Calculated properties

PBEsol+DMFT predicts that NiSe2O5 in C2/c has a largest lasting magnetic moment of any d shell in the paramagnetic regime of 1.886 μB and a max. d-shell μ_inst of 1.919 μB. DFT-HSE06 predicts that a (110)-oriented surface of tetragonal ZnCN₂ in I4̄2d, no. 122 (12.4 Å slab) has a mean nearest-neighbour distance of 1.399 Å, a z_max − z_min of the slab's atomic positions of 11.04 Å and a smallest interatomic separation of 1.184 Å. DFT-r2SCAN predicts that hexagonal Ga₂Ti₆C in P6̄2m, no. 189 has a lattice parameter a of 6.942 Å and a c-axis length of 3.177 Å. DFT-HSE06 gives a (101̄0)-oriented surface of hexagonal ZnRhY in P6̄2m, no. 189 (18.3 Å slab) a calculated band gap Eg of 0.00 eV. DFT-r2SCAN gives a hafnium atom occupying a plutonium lattice site in hexagonal PuH₃ in P6₃/mmc, no. 194 (on 1 of 6 sublattice sites) (remark: not the ground state) a substitution energy E_sub of 1.00 eV. DFT-HSE06 gives neutral antisite tantalum on the niobium sublattice (site 1 of 2) in rhombohedral TiNb₂Ta₂C₅ in R3m, no. 160 (supercell of 40 atoms) a mean density of states in a window of roughly ±0.4 eV centred on EF of 0.269 states/eV per atom. DFT-HSE06 gives triclinic VSb₂Se₄ in P1̄, no. 2 a mean density of states in a window of roughly ±0.4 eV centred on EF of 0.008 states/eV per atom and a largest on-site spin moment of 2.694 μB. DFT-PBEsol predicts that neutral antisite platinum on the nickel sublattice (site 3 of 3) in orthorhombic Ni₅Pt₆Mo in Cmmm, no. 65 (supercell of 36 atoms) has a mean density of states in a window of roughly ±0.4 eV centred on EF of 1.212 states/eV per atom, a spin polarisation of the electronic states near the Fermi level of -18.85 %, a total magnetization of the cell of 5.85 μB and a largest on-site spin moment of 0.519 μB. DFT-r2SCAN gives a chromium atom occupying a ruthenium lattice site in rhombohedral RuPdF₆ in R3̄, no. 148 (on 1 of 4 sublattice sites) (remark: doubtful) a mean density of states in a window of roughly ±0.4 eV centred on EF of 0.256 states/eV per atom and a total magnetization of the cell of 1.421 μB. DFT-r2SCAN predicts that hexagonal ZrN in P6̄2m, no. 189 has a mean atomic volume of 13.2 A^3/atom. When ZrN (Fm-3m) is measured, the volume is 11.99 Å³/atom (diffraction). MVS predicts that a (100)-oriented surface of tetragonal Sn₃IrCa in I4mm, no. 107 (7.1 Å slab) (remark: doubtful: the cells may differ in a second way, such as a distortion that only some of them made, so their differences needn't come from the stated change) has a mean density of states in a window of roughly ±0.2 eV centred on EF of 0.465 states/eV per atom. DFT-r2SCAN predicts that a (101̄0)-oriented surface of rhombohedral SnAu₂Sb in R3̄m, no. 166 (11.7 Å slab) has a mean nearest-neighbour distance of 2.755 Å, a z_max − z_min of the slab's atomic positions of 11.79 Å and a smallest interatomic separation of 2.656 Å.